HfN3Ti2 in Immm, No. 71, substitutional P on the N site (site 2 of 2), 16.7% P / rev-vdW-DF2 / DOS near E_F (about ±0.4 eV) 0.419 states/eV per atom
layered perovskite KLaO4Ti(100) surface, 5.7 Å film / PBEsol / valence band maximum below the vacuum level 4.29 eV
PtS2Se2Sn in Pm, No. 6, substitutional P on the Se site (next to 2 Pt and 1 Sn), 1 in 8 / PBE+D3(BJ) / substitution energy 0.81 eV
Al4AsPSb2 in Cm, No. 8 / PBE / volume 25.9 Å³ per atom
Hf2KLaO6(100) surface in I-42m, No. 121, 5.7 Å film / PBE / CBM depth below vacuum 1.09 eV
MoSe2Te2W in Pm, No. 6, 2D sheet, 1 layer / optB88-vdW / CBM depth below vacuum 3.83 eV
AlGa2S6Sc in R3, No. 146 / PET-OMat-S (machine-learned potential) / volume 19.2 Å³ per atom
Al5PAs4 in Cm, (010) surface, 6.0 Å film / PBEsol / CBM depth below vacuum 5.17 eV
AsBiGaIn in R3m, No. 160 / B3LYP / computed largest energy gap near the Fermi level 0.798 eV / computed gap between the highest occupied and lowest unoccupied levels 0.798 eV
Pb2SeTe in R-3m, No. 166, neutral Te-on-Pb antisite (next to 3 Se and 3 Te), 32-atom cell, from the pure elements / PBE / ΔE_f 1.93 eV
NiPdSi4 in R-3m, No. 166, neutral Ni-on-Si antisite (10-fold site), 24-atom cell / PBEsol / average outward displacement of the defect's nearest neighbors -0.042 Å / maximum host-atom displacement 0.165 Å
CoB in Pnma / PBEsol (remark: doubtful) / DOS near E_F (about ±0.2 eV) 0.172 states/eV per atom
GaInO3 in R3c, No. 161 / MACE-MPA-0 (machine-learned potential) / volume 11.4 Å³ per atom [measured: GaInO3 (P63/mmc): volume 11.42 Å³/atom (diffraction)]
BaS in P63/mmc, (11-20) surface, 4.4 Å film / HSE06@PBE / valence band maximum below the vacuum level 5.32 eV [measured: BaS (cubic, Fm-3m): ionisation energy 4.9 eV (298 K, photoelectric threshold)]
Ga2Al2AsSb3 in Pm, neutral Ga-on-Sb antisite (site 1 of 3), 32-atom cell, from the pure elements / r2SCAN (remark: doubtful) / ΔE_f 1.83 eV
Al3C3Zn(11-20) surface in R3m, No. 160, 6.8 Å film / r2SCAN / DOS near E_F (about ±0.2 eV) 0.411 states/eV per atom
Ge2Sn(10-11) surface in P-3m1, No. 164, 7.0 Å film, hydrogen-capped / r2SCAN / DOS near E_F (about ±0.2 eV) 0.037 states/eV per atom
wurtzite CuI in P63mc, (10-10) surface, 14.5 Å film / SevenNet-0 (machine-learned potential) / surface energy γ 0.11 J/m2
HfS2Se2Ti, 2D sheet / PBEsol / WF 5.47 eV
half-Heusler PdSbSc(110) surface, 8.9 Å film / PBEsol (remark: doubtful: the gap is so narrow that the bands may be crossed or inverted) / computed E_g 0.08 eV [measured: bulk PdSbSc (F-43m): band gap 0.23 eV]
Ag3AlCu2 in P2/m, No. 10 / PET-MAD-S 1.6 (machine-learned potential) / volume 14.9 Å³ per atom
Pd (palladium) / r2SCAN / volume 14.9 Å³ per atom [measured: volume 14.75 Å³/atom (diffraction)]
CoMo2(101) surface in I4/mcm, No. 140, 3.7 Å film / PBE (remark: doubtful: it includes the strain energy of another functional's geometry) / surface energy γ 2.92 J/m2
As2BeGe in R3m, No. 160 / PET-MAD-S 1.6 (machine-learned potential) / bulk elastic modulus 68 GPa
Sb2Se2Te, neutral Se-on-Te antisite in a sheet, 35-atom cell / PBE (remark: doubtful) / valence band maximum below the vacuum level 4.94 eV
FeHSe2(010) surface in Pnnm, No. 58, 5.9 Å film / PBE (remark: doubtful) / net magnetization 0.60 Bohr magnetons per atom
AgAu4Y in F-43m, No. 216, neutral Ag-on-Y antisite, 24-atom cell, from the pure elements / LDA (remark: doubtful: it includes the strain energy of another functional's geometry) / ΔE_f 3.29 eV
N3ScZr2 in Immm, No. 71 / PBE / DOS near E_F (about ±0.4 eV) 0.261 states/eV per atom
ScNbO4 (scandium orthoniobate) in C2/c, No. 15 / MACE-MPA-0 (machine-learned potential) / Debye temperature Θ_D from the average sound velocity 466.6 K
CdIn2 in C2/m, (001) surface, 15.2 Å film / PBE / WF 3.83 eV
Cu5NiO8 in R-3m, No. 166 / PBEsol / DOS near E_F (about ±0.4 eV) 0.899 states/eV per atom / maximum local spin moment 0.001 μB
Ru3Pt in Imm2, (100) surface, 4.1 Å film / PBEsol / DOS near E_F (about ±0.2 eV) 1.580 states/eV per atom